Computed values

With DFT (PBEsol), we obtain for ordered CuBS<sub>1.5</sub>Se<sub>0.5</sub> (space group P1, no. 1) (C2 order with 50% unlike pairs) a volume of 14.4 Å³/atom.
With SevenNet-l3i5 (machine-learned potential), we obtain for La<sub>4</sub>SbSe<sub>2</sub>S (space group Fmmm, no. 69) a volume of 29.4 Å³/atom.
With PET-OMat-S (machine-learned potential), we obtain for Ru<sub>3</sub>CoCu<sub>6</sub>Al<sub>2</sub> (space group Cm, no. 8) (+4.5% uniaxial strain along [010]) a volume of 12.7 Å³/atom.
Calculations on Pd6MnNiS8 (space group P2/m) (-0.5% uniaxial strain along [100]) with DFT (PBEsol) yield a volume of 16.6 Å³/atom.
Calculations on RuVCoGa (space group F-43m, no. 216) with r2SCAN+rVV10 yield a volume of 12.6 Å³/atom.
Calculations on TlMgSbBr<sub>6</sub> (space group P312, no. 149) (at 0.5 GPa) with SevenNet-0 (machine-learned potential) yield a volume of 35.3 Å³/atom.
With DFT (PBEsol), we obtain for AuZnAs (space group P-42m, no. 111) a volume of 19.0 Å³/atom.
Calculations on InGaNAs (space group Pm, no. 6) with r2SCAN meta-GGA yield a volume of 18.9 Å³/atom.
With HSE12s, we obtain for YMgAl<sub>4</sub> (space group F-43m, no. 216) a volume of 19.5 Å³/atom.
Calculations on YPd<sub>6</sub>Sb (space group P4/mmm, no. 123) with r2SCAN meta-GGA yield a volume of 16.7 Å³/atom.
Calculations on CH<sub>4</sub>N<sub>2</sub>Te (space group P2<sub>1</sub>2<sub>1</sub>2, no. 18) (at 0.5 GPa) with HSE06+D3 yield a volume of 13.4 Å³/atom.
Calculations on Sc<sub>2</sub>Mn<sub>2</sub>Ga<sub>2</sub>C (space group C2/m, no. 12) (at 20 GPa) with MACE-MPA-0 (machine-learned potential) (remark: doubtful: it relaxed to a cell whose proportions differ from the given one's by over 8%) yield a volume of 12.9 Å³/atom.
Calculations on Fe2Pd5 (space group C2/c) (-2.4% uniaxial strain along [010]) with MACE-MPA-0 (machine-learned potential) yield a volume of 14.6 Å³/atom.
Calculations on ordered Ga<sub>0.5</sub>Al<sub>0.5</sub>P<sub>0.5</sub>Sb<sub>0.5</sub> (space group P3m1, no. 156) with DFT-LDA yield a volume of 23.9 Å³/atom.
With DFT (PBEsol), we obtain for Sc<sub>2</sub>CoAl<sub>4</sub>Ge<sub>2</sub> (space group I4/mmm, no. 139) a volume of 16.6 Å³/atom.
With DFT (PBEsol), we obtain for ZnMn<sub>2</sub>TiO<sub>6</sub> (space group R3, no. 146) a volume of 9.9 Å³/atom.
With r2SCAN meta-GGA, we obtain for BaCu<sub>2</sub>SnS<sub>4</sub> (space group I222, no. 23) (at 4 GPa) a volume of 22.0 Å³/atom.
Calculations on Mg<sub>2</sub>AsBiO<sub>6</sub> (space group R3, no. 146) with HSE06 hybrid DFT yield a volume of 11.3 Å³/atom.
Calculations on NbWMoS<sub>6</sub> (space group P3m1, no. 156) with rev-vdW-DF2 yield a volume of 18.3 Å³/atom.
With r2SCAN meta-GGA, we obtain for Mn<sub>2</sub>Pt<sub>3</sub>Zn (space group P-3m1, no. 164) (remark: not the ground state) a volume of 14.7 Å³/atom.
Calculations on Mg<sub>2</sub>InVO<sub>6</sub> (space group R3, no. 146) with r2SCAN meta-GGA yield a volume of 10.6 Å³/atom.
Calculations on 1T-PdSe<sub>2</sub> with r2SCAN+SOC yield a volume of 20.5 Å³/atom. Experiment gives PdSe2 (Pbca) a volume of 21.20 Å³/atom (diffraction).
Calculations on LaY2Co4Ga2 (space group C2/m) (+0.75% uniaxial strain along [001]) with r2SCAN meta-GGA yield a volume of 18.8 Å³/atom.
With MACE-MPA-0 (machine-learned potential), we obtain for CuCa<sub>2</sub>GaTe<sub>4</sub> (space group I-42m, no. 121) a volume of 36.4 Å³/atom.
With r2SCAN meta-GGA, we obtain for Sr<sub>2</sub>AgBi (space group P4/mmm, no. 123) (started as P4/mmm (form 1)) a volume of 32.6 Å³/atom.
With DFT (PBEsol), we obtain for ordered In<sub>0.5</sub>Al<sub>0.5</sub>As (space group P3m1, no. 156) (-2% biaxial strain in the (11-20) plane) a volume of 24.8 Å³/atom.
Calculations on Pt2Mo-type VNi<sub>2</sub> (+1.2% biaxial strain in the (001) plane) with r2SCAN meta-GGA yield a volume of 11.3 Å³/atom. As measured, unstrained VNi2 (Immm) has a volume of 11.57 Å³/atom (diffraction).
With r2SCAN+rVV10, we obtain for Ni<sub>2</sub>Cu<sub>2</sub>Al<sub>3</sub> (space group I4mm, no. 107) (-2.4% biaxial strain in the (001) plane) a volume of 11.8 Å³/atom.
With MACE-MPA-0+D3(BJ) (machine-learned potential), we obtain for Mg<sub>2</sub>AgAlSe<sub>4</sub> (space group I-42m, no. 121) a volume of 25.1 Å³/atom.
Calculations on Ba<sub>2</sub>FeNbO<sub>6</sub> (space group P4/mmm, no. 123) (P4/mmm order with 33% unlike pairs) with r2SCAN meta-GGA yield a volume of 13.4 Å³/atom.
Calculations on MgHg<sub>5</sub>Se<sub>2</sub>Te<sub>4</sub> (space group P3m1, no. 156) with DFT (PBEsol) (remark: doubtful) yield a volume of 32.5 Å³/atom.
With DFT-LDA, we obtain for SnPtSe<sub>4</sub> (space group C2/m, no. 12) a volume of 22.3 Å³/atom.